NaAl(CO3)(OH)2 (Imma): theory against experiment

Formation energy: experiment: -1964 kJ/mol, or -2.0355 eV/atom (formation enthalpy, dawsonite, 298.15 K) | calculated: HSE06 -1.909 eV/atom; r2SCAN -1.97 eV/atom; r2SCAN+rVV10 -2.004 eV/atom; PBE+D3(BJ) -1.853 eV/atom; MACE-MPA-0 (machine-learned potential) -2.008 eV/atom; LDA -2.173 eV/atom; the RPA on formation and cohesion (on r2SCAN's orbitals) -2 eV/atom
Density: experiment: 2.436 g/cm³ (dawsonite, single crystal, measured density) | calculated: HSE06 2.43 g/cm³; r2SCAN 2.45 g/cm³; PBEsol 2.47 g/cm³; r2SCAN+rVV10 2.49 g/cm³; LDA 2.582 g/cm³
Highest zone-center phonon (calculated without LO-TO splitting): experiment: 3280 cm⁻¹ (powder, infrared absorption) | calculated: r2SCAN 3431 cm⁻¹
Volume: experiment: 9.84 Å³/atom (diffraction) | calculated: PBEsol 9.681 Å³/atom; PET-OMat-S (machine-learned potential) 10.12 Å³/atom; r2SCAN+rVV10 9.59 Å³/atom; the RPA on the volume (on PBEsol's orbitals) 9.94 Å³/atom; AFQMC on the volume (with the RPA's size correction) 9.79 Å³/atom; PBE+D3(BJ) 9.903 Å³/atom; LDA 9.259 Å³/atom; HSE06 9.84 Å³/atom; r2SCAN 9.74 Å³/atom; MACE-MPA-0 (machine-learned potential) 10.18 Å³/atom